Calculations on Mg3Sn [I4/mmm] with DFT-PBE yield a volume per atom of 23 Å³ per atom.
Calculations on dysprosium oxychloride [#166] with r2SCAN+rVV10 (remark: 4f levels left out) yield a calculated energy gap of 4.8 eV. In the lab, DyOCl (tetragonal PbFCl-type, P4/nmm) shows an optical gap of 5.72 eV (powder, diffuse reflectance spectroscopy).
With DFT (r2SCAN), we obtain for IrMgTh [#189] a volume per atom of 22 Å³ per atom.
With r2SCAN+rVV10, we obtain for Cs4BaI6 [Immm] a minimum optical vibrational frequency of 30 1/cm and a frequency of the highest phonon mode of 103 1/cm.
With DFT (r2SCAN), we obtain for AlZn₂CuS₄ [#82] a magnetic moment of 0.0 Bohr magnetons per atom.
Calculations on Ga₄GeSiS₄ [#156] with r2SCAN+D4 yield a magnetic moment of 0.0 Bohr magnetons per atom.
Calculations on ScCsI₃ [#194] with r2SCAN+rVV10 yield a D_calc of 4.66 g cm⁻³ and a decomposition energy ΔE_d (compound minus competing phases) of -13 meV/atom.
With r2SCAN+rVV10, we obtain for ZnCs₃I₅ [#140] a formation energy of -1.5 eV/atom.